Computed values

Compound & Space group & Case & expt. & Theory & Theoretical band gap [eV] \\
\hline
CdZn3S3Se & #160 & - & - & GW (G₀W₀@PBE) & 2.4 \\
ordered WSe1.25Te0.75 & #8 & (100)-plane biaxial strain: +1.6% & - & r2SCAN0 & 1.7 \\
WMoO6 & - & sheet & - & DFT (PBEsol) & 1.0 \\
rocksalt lithium chloride & #225 & - & band gap = 9.4 eV (NaCl structure) & PBEsol0 & 8.5 \\
Hf3TiO8 & Cmmm & - & - & HSE06 hybrid DFT & 3.1 \\
Sb2Te3 & - & sheet & - & DFT (PBEsol) & 0.7 \\
vanadium cobalt nickel silicide (VCo2NiSi2) & #11 & under uniaxial strain of +1% in the [001] direction & - & DFT (PBEsol) & 0.0 \\
Sn3Si2Ge5 & R3m & +0.8% uniaxial strain along [0001] & - & DFT (PBE) & 0.0 \\
Pb4AlGa3Si4H4 & P3m1 & - & - & DFT (PBEsol) & 0.0 \\
PbSi5Ge6 & #5 & - & - & HSE06 hybrid DFT & 0.9 \\
ordered Si0.5Ge0.5O2 & #65 & (001) biaxial strain, ε∥ = -2.25%, ε⊥ = 0 & - & GW (G₀W₀@PBE) & 6.3 \\
β-antimony tetroxide & - & under uniaxial strain of -1.5% in the [100] direction & unstrained SbO2 (Pna21): band gap = 3.26 eV (powder, UV-vis absorption at room temperature) & SCAN & 2.7 \\